First-principles data

CdZn2S3 (cadmium zinc sulfide) (#119) (+1% isotropic strain within the (001) plane) was studied in PBE+D3, where its computed energy gap equals 1.53 eV.

Within TPSS, HfSnSi2O8 (#6) is found to have an electron effective mass m* of 0.48 m_e.

GaAl3As4 (gallium aluminum arsenide) (#6) (sheared by +2.25% between the [001] and [100] axes) was studied in PBE, where its electron effective mass m* equals 0.10 m_e.

Experiment gives Ga2PAs (alloy, F-43m) a band gap of 2.0 eV (300 K). Within HSE06, CuAu-ordered Ga2PAs (P-4m2) is found to have a computed energy gap of 1.50 eV.

Si8C3Ge5 (#6) (at p = 4 GPa) was studied in r²SCAN, where its DOS within ~0.4 eV of EF equals 0.114 states/eV per atom.

Within HSE06+D3(BJ)-ATM, Lu2ScTiO6 (lutetium scandium titanium oxide) (#87) is found to have a computed energy gap of 0.00 eV.

Within PBE, Mg2Zr3O8 (P63mc) is found to have an electron effective mass m* of 1.98 m_e.

Within LDA, CdSnO2 (cadmium tin oxide) (#74) is found to have a computed energy gap of 0.41 eV.

Within PBE, cubic perovskite SnCsF3 is found to have an electron effective mass m* of 0.34 m_e.

CrRuCN (#186) (at p = 2.5 GPa) was studied in r²SCAN, where its lattice parameter a equals 2.792 Å, its unit-cell edge length c equals 10.78 Å, its theoretical density equals 8.174 g/cm3, its average nearest-neighbor distance ⟨dNN⟩ equals 1.988 Å, its d_min(C–first shell) equals 2.051 Å and its d_max from C to its first coordination shell equals 2.131 Å.

Within r2SCAN+rVV10, ZnCdPbO3 (zinc cadmium lead oxide) (#99) is found to have a computed energy gap of 0.00 eV.

La2Hf2O5Se2 (I4/mmm) (at 4 GPa) was studied in r²SCAN, where its computed energy gap equals 2.18 eV.

SrFeSnBi (I4/mmm) was studied in r²SCAN (remark: doubtful: it includes the strain energy of another functional's geometry), where its E_form equals -0.17 eV atom⁻¹.

PtSSe (#187) (at the lattice parameters of MoSSe) was studied in WC, where its DOS within ~0.2 eV of EF equals 0.729 states/eV per atom.

InGaSb2 (P3m1) (-2.4% biaxial strain in the (10-10) plane) was studied in LDA, where its V/N equals 29.8 Å³ per atom.

Within PET-MAD-S 1.6 (machine-learned potential), K2WAgBr6 (potassium tungsten silver bromide) (#225) (at p = 4 GPa) is found to have a V/N of 27.9 Å³ per atom.

When ZnCr2O4 (Fd-3m) is measured, the volume is 10.32 Å³/atom (298 K, diffraction). ZnCr2O4 (Fd-3m) was studied in PBEsol (remark: not the ground state), where its V/N equals 10.2 Å³ per atom.

Within GFN1-xTB (tight binding), InGa2N3 (indium gallium nitride) (#156) (+2.4% strain along [1-100], no Poisson relaxation) is found to have a ΔE vs. the undeformed cell of 3.825 meV/atom and a uniaxial stress (tension positive) of 3.475 GPa.

Within PBE, a two-dimensional (2D) nanosheet of HfTe2 (hafnium telluride) (under an in-plane biaxial strain of +3%) is found to have a lowest Γ-point phonon frequency excluding acoustic modes (imaginary reported as negative) of 76.76 cm-1.

CoCu (P3m1) (-0.75% biaxial strain in the (0001) plane) was studied in PBE, where its lattice parameter a equals 2.492 Å, its unit-cell edge length c equals 12.61 Å, its theoretical density equals 8.996 g/cm3, its average nearest-neighbor distance ⟨dNN⟩ equals 2.468 Å, its d_min(Co–first shell) equals 2.422 Å and its d_max from Co to its first coordination shell equals 2.582 Å.

Within PBE, HfZrO4 (I41/a) is found to have a V/N of 11.4 Å³ per atom.

Within PBE, ScGe2SbTe5 (#156) (remark: doubtful) is found to have an electron effective mass m* of 0.23 m_e.

Within PBEsol+D3, Al3SbAs2 (#156) is found to have a hole eff. mass (directional harmonic avg.) of 0.233 m_e.

Within r²SCAN, Pb3ZrTi2O9 (Cmmm) is found to have a computed energy gap of 2.45 eV.

intermetallic Fe3CoPtNi (#99) was studied in MACE-MPA-0 (machine-learned potential), where its shear modulus (VRH average) equals 73.19 GPa, its Young's modulus (Voigt–Reuss–Hill average) equals 193.8 GPa, its elastic stiffness c11 equals 295.0 GPa, its elastic stiffness c12 equals 74.07 GPa, its elastic stiffness c13 equals 170.5 GPa and its elastic stiffness c33 equals 239.4 GPa.

Within MACE-MPA-0 (machine-learned potential), PbCaZrSnO6 (F-43m) (remark: without LO-TO splitting) is found to have a highest Γ-point phonon frequency of 791 cm-1.

Within PBEsol, a two-dimensional (2D) nanosheet of Bi3SbTe6 (under an in-plane biaxial strain of +0.8%) is found to have an electron effective mass m* of 0.09 m_e.

Within WC, SnGeO4 (#65) (+2% biaxial (001) strain at constant perpendicular cell length) is found to have a computed minimum direct band gap of 0.552 eV.

Within PBEsol, Na2O (Pn-3m) (on the lattice of Ag2O) is found to have a computed energy gap of 0.80 eV.

Within PBE, In2S3 (R-3c) (+2.4% biaxial strain in the (0001) plane, other dimensions held) is found to have a ΔE vs. the undeformed cell of 13.34 meV/atom and a mean in-plane stress σ∥ (positive = tensile) of 3.690 GPa.

Experiment gives MgF2 (P42/mnm) a band gap of 12.4 eV (reflectance). Within PBEsol, MgF2 (Pbcn) is found to have a computed energy gap of 7.09 eV.

In experiments on NbP (I41md), the C44 is 109 GPa (tetragonal non-centrosymmetric, single crystal, 77 K, ultrasound pulse-echo). NbP (niobium phosphide) (#109) was studied in PBE, where its elastic stiffness c44 equals 105.8 GPa, its Voigt-Reuss-Hill Poisson ratio ν_VRH equals 0.257, its vL (polycrystal) equals 7.202 km s⁻¹, its transverse sound velocity vt of the polycrystalline aggregate equals 4.119 km s⁻¹ and its θD^el equals 540.9 K.